Simulation summary

Compound & Symmetry & System & Functional & Remark & Result & observed \\
\hline
Ag₄PSbSr & R3m & neutral Ag(Sr), 28-atom cell & PBEsol & doubtful: the result may have an error that comes from the set-up or the analysis & average outward breathing displacement of the defect's nearest neighbours -0.105 Å & - \\
AgF₃Rb & I4/mcm & - & LDA & - & electronic density of states near the Fermi level (within about 0.4 eV) 0.268 states/eV per atom & - \\
Ag₃Au₃In₂ & Pmm2 & - & r2SCAN+rVV10 & - & electronic density of states near the Fermi level (within about 0.4 eV) 0.256 states/eV per atom & - \\
Al₇Co(010) slab & C2/m & 7.1 Å film & PET-OMat-S (machine-learned potential) & - & surface energy γ 1.09 J/m² & - \\
Ga3AlN4 & Cm & - & HSE06@PBE & - & calculated largest spacing between adjacent energy levels near the Fermi level 3.305 eV; calculated occupied-unoccupied gap 3.305 eV & Ga3AlN4 (alloy, P63mc): band gap = 3.95 eV (film, 106 nm, 300 K, spectroscopic ellipsometry) \\
hcp Al & P63/mmc & (10-10) surface, 12.3 Å film & PW91 & - & workfunction 4.24 eV & Al (Fm-3m): work function = 4.08 eV (approximate, electrode metal) \\
zirconium ditelluride (ZrTe₂) & P3̄m1 & - & PET-MAD-S 1.6 (machine-learned potential) & doubtful: it includes the strain energy of another functional's geometry & ΔEf -1.04 eV per atom & formation enthalpy = -294.1 kJ/mol (powder, 298.15 K, fluorine combustion calorimetry) \\
MoSTe & - & sheet & HSE06 & - & calculated largest spacing between adjacent energy levels near the Fermi level 1.547 eV; calculated occupied-unoccupied gap 1.547 eV & - \\
6R-tantalum disulfide & - & neutral V(S) (site 3 of 4), 24-atom cell & r2SCAN+rVV10 & - & average outward breathing displacement of the defect's nearest neighbours -0.046 Å; maximum host-atom displacement Δr_max 0.078 Å & - \\
AlAs₅GaIn₃(112̄0) slab & R3m & 6.3 Å film & PBEsol & - & ionization energy 5.05 eV & - \\
K2Au2GeSe4 & Fddd & - & r²SCAN & doubtful: it includes the strain energy of another functional's geometry & ΔEf -0.73 eV per atom & - \\
MnZn(110) slab & Pm3̄m & 4.2 Å film & MACE-MPA-0 (machine-learned potential) & - & surface energy γ 1.26 J/m² & - \\
CdS₂SeZn₂ & P3m1 & - & PBEsol & - & length of lattice vector a 3.959 Å; unit-cell parameter c 9.765 Å & - \\
Al₄O₈Si(001) slab & C2/m & 7.4 Å film & RPBE & - & EA 3.94 eV & - \\
In2Te5 & I4/m & - & PBEsol & - & average volume per atom 33.2 Å3/atom & In2Te5 (C2/c): volume = 35.19 Å³/atom (diffraction) \\
AsCuSiZr & P4/nmm & neutral Cu(Si), 32-atom cell, from the pure elements & PET-OMat-S (machine-learned potential) & - & defect formation energy 1.05 eV & - \\
ordered Cd₀.₁₂₅Zn₀.₈₇₅S & P3m1 & - & r2SCANh & - & calculated largest spacing between adjacent energy levels near the Fermi level 2.795 eV; calculated occupied-unoccupied gap 2.795 eV & - \\
AlInN₄Sc₂ & R3̄m & - & PET-OMat-S (machine-learned potential) & without LO-TO splitting & top zone-centre optical mode 652 cm-1 & - \\
Ga₂InN₃ & Cmc2₁ & - & PBEsol & - & average volume per atom 12.6 Å3/atom & - \\
B19 IrW(100) slab & Pmma & 8.9 Å film & LDA & - & electronic density of states near the Fermi level (within about 0.2 eV) 0.797 states/eV per atom & - \\
ZnSnAs2 & R3m & Se substituting for As (next to 1 Sn and 3 Zn), 25% Se & PBE & - & electronic density of states near the Fermi level (within about 0.4 eV) 0.303 states/eV per atom & - \\
LiMgH3 & R3c & neutral Mg-on-Li antisite, 70-atom cell, from the pure elements & PBE & - & defect formation energy 2.21 eV & - \\
monoclinic CoGe & C2/m & - & SevenNet-l3i5 (machine-learned potential) & - & ΔEf -0.25 eV per atom & - \\
AlBSb₂ & R3m & neutral B(Al), 28-atom cell, from the pure elements & PBEsol & - & defect formation energy 0.76 eV & - \\